We ran HSE06@PBE on the (001) surface of LiGaO2 [P41212] (9.6 Å film) and found that its calculated smallest valence-to-conduction band gap at the same k-point is 4.384 eV. In the lab, LiGaO2 (Pna21) shows an optical gap of 5.6 eV (at an unstated temperature, on a sample made by ion exchange).
When tetragonal YSc2InN4(100) [I4/mmm] (slab thickness = 7.0 Å) is calculated with DFT-PBEsol, the calculated smallest valence-to-conduction band gap at the same k-point is 1.009 eV.
We ran DFT-PBE on rhombohedral Ba2PCl(11-20) [R-3m] (slab thickness = 9.2 Å) and found that its calculated smallest valence-to-conduction band gap at the same k-point is 1.547 eV.
When rhombohedral NaYO2(11-20) [R-3m] (slab thickness = 6.8 Å) is calculated with DFT (LDA), the calculated smallest valence-to-conduction band gap at the same k-point is 2.631 eV.
We ran DFT (LDA) on the (11-20) surface of SiGe [R-3m] (9.9 Å film, hydrogen-capped) and found that its calculated smallest valence-to-conduction band gap at the same k-point is 0.906 eV.
We ran DFT (LDA) on monoclinic Ga2S3(010) [Cc] (slab thickness = 12.6 Å) and found that its calculated smallest valence-to-conduction band gap at the same k-point is 1.866 eV. As measured, bulk Ga2S3 (Cc) has a band gap of 3.2 eV.
When tetragonal SnSi2Ge3(100) [I-4m2] (8.2-Å-thick slab passivated with hydrogen) is calculated with DFT-PBEsol, the calculated smallest valence-to-conduction band gap at the same k-point is 0.812 eV.
We ran DFT (LDA) on α-cristobalite SiO2(001) [P4_32_12] (slab thickness = 7.0 Å) and found that its calculated smallest valence-to-conduction band gap at the same k-point is 3.579 eV. Measurements on bulk SiO2 (P42/mnm) find an optical gap of 8.75 eV (single crystal, 290 K, optical absorption threshold).